Calculated properties

r2SCAN+rVV10 predicts that K₂NaUTe₄ [P2/m] has an electron effective mass of 3.40 m_e. r²SCAN gives CaY₂ZrAs₄ [P2/m] (remark: metallic, and in good metals electrons carry most of the heat) a bulk over shear modulus of 1.48, a longitudinal sound speed of 5.38 km/s, a transverse sound speed of 3.21 km/s, a mean sound speed of 3.55 km/s, a Debye temperature of 368 K and a minimum lattice thermal conductivity of 0.80 W/(m K). r²SCAN gives La₂NiIr₃Si₄ [P4̄m2] a volume of 17 Å³/atom. r²SCAN predicts that Y₂Ru₅Ga₉ [I4/mmm] has an absorption of a small sphere in water (400 to 700 nm) of 12 μm²/μm³ and an absorption of a small sphere in water (700 to 1350 nm) of 3.4 μm²/μm³. r²SCAN gives Zr₈CO₃ [C2/m] a volume of 16 Å³/atom. As measured, CsH (Fm-3m) has a formation enthalpy of -54.2 kJ/mol, or -0.281 eV per atom (at 298 K, from a table of recommended values). r2SCAN+rVV10 predicts that CsH [Cmcm] has a formation energy of -0.3 eV/atom. r²SCAN predicts that Na₂CrVSe₄ [P2/m] has a hole mass (along b) of 1.6 m_e, a hole mass (at 6° from a) of 1.7 m_e and a hole mass (at 6° from the normal to the ab plane) of 3.5 m_e. r²SCAN predicts that ScHfCu [C2/m] has a formation energy of -0.1 eV/atom.